monoclinic HfGeSi4N8 (Pm) / GGA-PBEsol / Ge–neighbour distance averaged over the 4 closest atoms 1.879 Å / Hf–neighbour distance averaged over the 4 closest atoms 1.994 Å
cubic TaNb3(110) (Fm-3m), film thickness 7.0 Å / GGA-PBE / average distance from each atom to its closest neighbor 2.808 Å / z_max − z_min of the slab's atomic positions 4.586 Å / minimum interatomic distance 2.786 Å
orthorhombic magnesium tantalate (MgTa2O6) (Pmn21), N dopant on an O site (site 4 of 4), substitution level 1/24 / GGA-PBEsol / unit-cell edge length a 7.536 Å / unit-cell edge length b 5.479 Å / unit-cell edge length c 5.169 Å / ⟨d_NN⟩ (dopant site, 2-fold coordination) 2.000 Å / ΔV_atom/V_atom 0.637 %
orthorhombic Rh2Sn (Pnma) / GGA-PBEsol / unit-cell edge length a 5.528 Å / unit-cell edge length b 4.212 Å / unit-cell edge length c 8.036 Å / mass per unit volume 11.52 g cm⁻³ / average distance from each atom to its closest neighbor 2.651 Å / minimum interatomic distance 2.640 Å [experiment: a = 5.52, b = 4.221, c = 8.209 Å (diffraction, on the paper's own axes)]
Al4BAs5 (Cm), neutral As vacancy (site 3 of 5), 30-atom cell, from the pure elements / GGA-PBEsol (remark: doubtful: it includes the strain energy of another functional's geometry) / energy of formation 3.4 eV
SrHfP2 (R-3m) / GGA-PBEsol / density of states N(E) averaged over approximately E_F ± 0.4 eV 0.175 states/eV per atom
L10 AuCu (P4/mmm), (110) surface, 6.2 Å film / PET-OMAD-S (machine-learned potential) / specific surface energy 1.4 J/m^2
luzonite-type InGa3N4 / SevenNet-l3i5 (machine-learned potential) / arithmetic mean of the Voigt and Reuss shear moduli 76.69 GPa / aggregate Young's modulus Y (VRH) 198.3 GPa / E_mix (ref. InN and GaN, both F-43m) 42.64 meV/atom / polycrystalline Poisson's ratio ν (Hill average) 0.293 / theoretical Vickers hardness (H_v, empirical model) 11.58 GPa / polycrystalline longitudinal elastic wave velocity v_l 6.509 km/s